DFT results

Within GGA-PBEsol, B2 RuV (Pm-3m) (+2.4% uniaxial strain along [111]) is found to have a DOS within ~0.2 eV of EF of 1.682 states/eV per atom, a mean Fermi velocity ⟨vF⟩ of 2.952 10⁵ m/s, a strain energy of 6.318 meV/atom and an applied uniaxial stress (σ > 0 for tension) of 6.557 GPa.

orthorhombic MoSrO3 (+6.75% shear strain between [100] and [001]) was studied in rev-vdW-DF2, where its DOS within ~0.2 eV of EF equals 0.414 states/eV per atom.

Within r²SCAN, Ga4P3N (Pm-3m) (on the lattice of Ga4As3N) (remark: doubtful) is found to have a DOS within ~0.2 eV of EF of 0.484 states/eV per atom.

Within HSE, Pt3Te2 (R32) is found to have a DOS within ~0.2 eV of EF of 0.253 states/eV per atom.

Within r²SCAN, ordered In0.25Ga0.25Al0.5Sb (P222) is found to have a DOS within ~0.2 eV of EF of 0.344 states/eV per atom.

Sn7C (Pmm2) was studied in MS2, where its DOS within ~0.2 eV of EF equals 0.182 states/eV per atom.

CuHgTa (P4/nmm) (on the lattice of TaAgCu) was studied in r²SCAN, where its DOS within ~0.2 eV of EF equals 0.490 states/eV per atom.

RhHf (P4/mmm) (on the lattice of TaRh) was studied in HSE, where its DOS within ~0.2 eV of EF equals 0.577 states/eV per atom and its mean Fermi velocity ⟨vF⟩ equals 8.253 10⁵ m/s.

ZrSi2-type HfGe2 (+2% uniaxial strain along [001]) was studied in r²SCAN, where its DOS within ~0.2 eV of EF equals 0.272 states/eV per atom, its strain energy equals 4.101 meV/atom and its applied uniaxial stress (σ > 0 for tension) equals 3.608 GPa.

Ni2PtMn (P4/mmm) (on the lattice of MnPtPd2) was studied in DFT-LDA, where its DOS within ~0.2 eV of EF equals 1.093 states/eV per atom, its mean Fermi velocity ⟨vF⟩ equals 2.549 10⁵ m/s, its spin polarization P close to the Fermi level equals -6.66 %, its largest on-site spin moment equals 3.573 μ_B and its orbital moment of the most magnetic element equals 0.062 μ_B.

Within GGA-PBEsol, SnFe5 (P-3m1) is found to have a DOS within ~0.2 eV of EF of 0.797 states/eV per atom, a spin polarization P close to the Fermi level of -24.13 %, a largest on-site spin moment of 2.429 μ_B, a magnetocrystalline anisotropy energy (positive for an easy axis) of 0.097 meV/atom, a magnetocrystalline anisotropy energy density (positive for an easy axis) of 1.253 MJ/m³ and an orbital moment of the most magnetic element of 0.056 μ_B.

Within r²SCAN, AlGa2N2P (P3m1) (at 20 GPa) is found to have a DOS within ~0.2 eV of EF of 0.093 states/eV per atom.

Ti5In (Cmmm) (+1.5% uniaxial strain along [010], other dimensions held) was studied in GGA-PBEsol, where its DOS within ~0.2 eV of EF equals 1.356 states/eV per atom, its strain energy equals 1.051 meV/atom and its applied uniaxial stress (σ > 0 for tension) equals 2.021 GPa.

Al4Ni2WTi (Pmm2) was studied in r²SCAN, where its DOS within ~0.2 eV of EF equals 0.586 states/eV per atom.

Within GGA-PBEsol, Heusler SnPd2Mn is found to have a DOS within ~0.2 eV of EF of 0.463 states/eV per atom, a mean Fermi velocity ⟨vF⟩ of 6.410 10⁵ m/s, a spin polarization P close to the Fermi level of -19.00 %, a largest on-site spin moment of 3.839 μ_B, a magnetocrystalline anisotropy energy (positive for an easy axis) of 0.000 meV/atom and a magnetocrystalline anisotropy energy density (positive for an easy axis) of 0.000 MJ/m³. When it is measured, the ordered moment is 4.23 μB (for Mn, magnetic and neutron diffraction study).

face-centered cubic Pt was studied in r²SCAN, where its DOS within ~0.2 eV of EF equals 1.771 states/eV per atom, its mean Fermi velocity ⟨vF⟩ equals 4.286 10⁵ m/s, its GH equals 52.61 GPa, its Hill Young's modulus EH equals 148.3 GPa, its single-crystal elastic constant C11 equals 333.1 GPa and its single-crystal elastic constant C12 equals 244.3 GPa. Measurements on it find a shear modulus of 61 GPa (polycrystal, 291 K, pure, cast), a Young's modulus of 168 GPa (isotropic), a C11 of 346.7 GPa (cubic, single crystal) and a C12 of 250.7 GPa (fcc, 298 K).

Within HSE, Ag2PtY3 (P4/mmm) is found to have a DOS within ~0.2 eV of EF of 0.546 states/eV per atom.

Within r²SCAN, CoNiInSb (Pmn21) is found to have a DOS within ~0.2 eV of EF of 0.608 states/eV per atom.

Within r²SCAN, Bi2CaHg2Na2 (R-3m) (-2% biaxial strain in the (0001) plane) is found to have a DOS within ~0.2 eV of EF of 0.357 states/eV per atom, a strain energy of 4.829 meV/atom and a mean biaxial stress (tension positive) of -1.183 GPa.

Al2MoTi3 (P4/mmm) was studied in revTPSS, where its DOS within ~0.2 eV of EF equals 0.661 states/eV per atom.

Within PBEsol+SOC, SnSrSe3 (Pm-3m) is found to have a DOS within ~0.2 eV of EF of 0.510 states/eV per atom.

Within MGGAC, Sn3Sc3Si2 (P-62m) is found to have a DOS within ~0.2 eV of EF of 0.533 states/eV per atom.

Within vdW-DF3-opt2, TaAu2Se (R-3m) is found to have a DOS within ~0.2 eV of EF of 0.590 states/eV per atom and a mean Fermi velocity ⟨vF⟩ of 4.038 10⁵ m/s.

Within r2SCAN+rVV10, InCuAu2 (Fm-3m) is found to have a DOS within ~0.2 eV of EF of 0.253 states/eV per atom and a mean Fermi velocity ⟨vF⟩ of 13.92 10⁵ m/s.